Simulation summary

crystal; space group; theory; remark; enthalpy of formation [eV atom⁻¹]; measured
Ta₂WTi₂; I4mm, No. 107; PET-OMat-S (machine-learned potential); -; 0.1; -
Cr₂Mn₃Al; P4/mmm, No. 123; revTPSS; -; -0.1; -
SrPbTe₂; R-3m, No. 166; HSE06; doubtful: it includes the strain energy of another functional's geometry; -1.2; -
Cd6Se4TeS; Cm; PBEsol; -; -0.5; -
Cs₂TlIrCl₆; Fm-3m, No. 225; MACE-MPA-0 (machine-learned potential); -; -1.4; -
Rh₄Cu; I4/m, No. 87; PET-OMat-S (machine-learned potential); -; 0.0; -
Cu2InAlS4; I-42m; LDA; doubtful: it includes the strain energy of another functional's geometry; -0.8; -
Ga₃Al₂AsP₄; Imm2, No. 44; PET-OMat-S (machine-learned potential); -; -0.5; -
HgGaAlTe2Se2; C2; rMS-RPBEl; -; -0.5; -
BaSrBiSbO₆; Cm, No. 8; MACE-MPA-0 (machine-learned potential); -; -2.2; -
ordered PbGe₀.₇₅Sn₀.₂₅; R3m, No. 160; vdW-DF3-opt1; -; 0.2; -
Hf3TiPd2; P4mm; LDA; -; -0.5; -
C16 Zr₂Ni; I4/mcm, No. 140; r2SCAN; -; -0.3; formation enthalpy -0.323 eV per atom (by direct synthesis calorimetry)
ordered Mg₀.₅Cd₀.₅S; Pm, No. 6; HSE06; doubtful: it includes the strain energy of another functional's geometry; -1.1; -
AgYSn₂; P4/mmm, No. 123; r2SCAN; -; -0.4; -
SbTe₃Se₂; Pm, No. 6; PET-OMAD-S (machine-learned potential); -; -0.1; -
SnS2; Pbcn; PET-OMAD-S (machine-learned potential); -; -0.3; SnS2 (hexagonal, P-3m1): formation enthalpy -153.6 kJ/mol (298.15 K)
MgTiZnGa; Pmmm, No. 47; AM05; -; -0.3; -
Rb₂InScS₄; P2/m, No. 10; mBEEF; -; -1.5; -
Ge₃TeSe₈; R-3m, No. 166; r²SCAN+rVV10; -; -0.1; -
Mg₂HgZnTeS₃; Cm, No. 8; r2SCAN; -; -1.0; -
Cs₂Sr₂BiAs; P4mm, No. 99; r2SCAN; -; -1.0; -
In₂GaAlP₄; P-4m2, No. 115; BEEF-vdW; -; -0.4; -
BaPtS6; P-1; PBEsol; -; -0.6; -
Ca₂CuO₂F₂; I4/mmm, No. 139; r²SCAN+rVV10; -; -2.9; -
Sr₂ZnIn₃; Cm, No. 8; TPSS; doubtful: it includes the strain energy of another functional's geometry; -0.4; -
BaMnSb; P4/nmm, No. 129; HSE06; not the ground state; -0.7; -
Ti3Zn; I4/mmm; PET-OMat-S (machine-learned potential); -; -0.1; -
Ga₂Al₂N₃Sb; Cm, No. 8; r2SCAN; -; -0.4; -
Mg₂InN; P6₃/mmc, No. 194; rMS-RPBEl; -; -0.4; -
ZnAlNO; Pmc2₁, No. 26; PBEsol; -; -1.5; -
In₃GaB₂P₆; P3m1, No. 156; PBEsol; -; 0.0; -